Calculated properties

Crystal; Space group; Case; Theory; Remark; Result; expt.
SrTcO3; C2/m, monoclinic; -; HISS; -; theoretical smallest direct gap 2.132 eV; -
TaNb2O6 (100) surface; P42/mnm, tetragonal; film thickness 9.8 Å; optB88-vdW; -; theoretical smallest direct gap 0.373 eV; -
Sn2HfF8; C2/m; -; HISS; -; "theoretical smallest direct gap 5.591 eV; hole mass (harmonic mean over directions) 1.106 m_e"; -
Cu2CdSiSSe3; Cm; (010) surface, 4.0 Å film; N12-SX; -; theoretical smallest direct gap 3.013 eV; -
SrAg2Te2 (10-11) surface; P-3m1, trigonal; film thickness 14.2 Å; HISS; -; theoretical smallest direct gap 2.277 eV; -
Zn2OS (110) surface; I-42d, tetragonal; film thickness 3.5 Å; r²SCAN; -; theoretical smallest direct gap 3.092 eV; -
BiInS3 (001) surface; Pnma, orthorhombic; film thickness 13.0 Å; HSE06; -; theoretical smallest direct gap 2.710 eV; BiInS3 (Pnma): band gap 1.3 eV (film, 500 nm, optical absorption)
Tl2HgSe2 (010) surface; Pbam, orthorhombic; film thickness 5.7 Å; HISS; -; theoretical smallest direct gap 2.178 eV; -
LiZnCl3; Cmc21; sheet, 2 layers; HSE06+D3(BJ); -; theoretical smallest direct gap 6.152 eV; -
anatase HfO2 (110) surface; -; film thickness 8.4 Å; HSE06@PBE; -; theoretical smallest direct gap 5.484 eV; bulk HfO2 (monoclinic, P21/c): smallest direct gap 5.61 eV (powder, 300 K, diffuse reflectance)
TlCl (001) surface; Fm-3m, cubic; film thickness 9.5 Å; HSE06; -; theoretical smallest direct gap 3.711 eV; bulk TlCl (CsCl structure, Pm-3m): smallest direct gap 3.41 eV (4.2 K, X6+ to X6-)
SrLaAgSe3 (100) surface; P21/m, monoclinic; film thickness 15.3 Å; HISS+SOC; -; theoretical smallest direct gap 2.385 eV; -
Cs2Zn2STe2 (110) surface; C2/m, monoclinic; film thickness 12.4 Å; HSE06; -; theoretical smallest direct gap 2.958 eV; -
ordered InP0.75As0.25 (11-20) surface; R3m, rhombohedral; film thickness 4.2 Å; HSE06; -; theoretical smallest direct gap 2.483 eV; -
Rb2MgHF3; -; film, in (100) orientation,, ~10 Å slab cut parallel to {100} of the tetragonal parent structure, with K occupying the outermost Rb sites; HSEsol; -; theoretical smallest direct gap 5.035 eV; -
Hf2ZrSn2S10; Cm, monoclinic; nanosheet, 2L; GAM; -; theoretical smallest direct gap 1.433 eV; -
ScSbTe; Pnma, orthorhombic; -; HSE06; -; theoretical smallest direct gap 0.810 eV; -
Ca2LaSbO6; P21/c; (001) surface, 12.3 Å film; HISS+SOC; doubtful: the cells may differ in a second way, such as a distortion that only some of them made, so their differences needn't come from the stated change; theoretical smallest direct gap 4.769 eV; -
SrCu2Se2 (11-20) surface; P-3m1, trigonal; film thickness 4.1 Å; HISS; -; theoretical smallest direct gap 2.471 eV; -
Ga2STe2; Imm2; (100) surface, 6.2 Å film; HSE06; -; theoretical smallest direct gap 2.268 eV; -
AuAlS2; P2/c, monoclinic; -; HSE06; -; theoretical smallest direct gap 2.205 eV; -
Sc4GeO8; C2/m; (100) surface, 15.1 Å film; HSEsol; -; theoretical smallest direct gap 4.919 eV; -
BeO; F-43m; (110) surface, 13.4 Å film; rMGGAC; -; theoretical smallest direct gap 6.880 eV; bulk BeO (wurtzite, P63mc): band gap 10.6 eV
ordered Sn0.4Ge0.6Te (010) surface; Cm, monoclinic; film thickness 8.5 Å; HSE06; -; theoretical smallest direct gap 0.913 eV; -
In2S2Se; C2/c; (001) surface, 11.9 Å film; HSE06; -; theoretical smallest direct gap 1.924 eV; -
Ti2Te3 (100) surface; C2/m, monoclinic; film thickness 12.0 Å; HISS; doubtful; theoretical smallest direct gap 0.804 eV; -
Zn3SeTe2 (010) surface; Cc, monoclinic; film thickness 18.8 Å; HSE06; -; theoretical smallest direct gap 2.329 eV; -
Rb2PoCl6; I4/m; (101) surface, 17.9 Å film; HSE06; -; theoretical smallest direct gap 4.429 eV; -
NaO2; Pa-3; (110) surface, 7.7 Å film; rVV10; -; theoretical smallest direct gap 0.784 eV; -
Mg2GeSiO6; P21/c; (010) surface, 5.0 Å film; HISS; -; theoretical smallest direct gap 5.524 eV; -
SnI2O6F2; P21, monoclinic; nanosheet, 2L; HISS; -; theoretical smallest direct gap 5.672 eV; bulk SnI2O6F2 (P21): band gap 4.08 eV
IrAsTe; -; film, in (010) orientation,, ≈12 Å thick, Te → S substitution at the outermost Te sites; GW (G0W0 from PBE); -; theoretical smallest direct gap 1.223 eV; -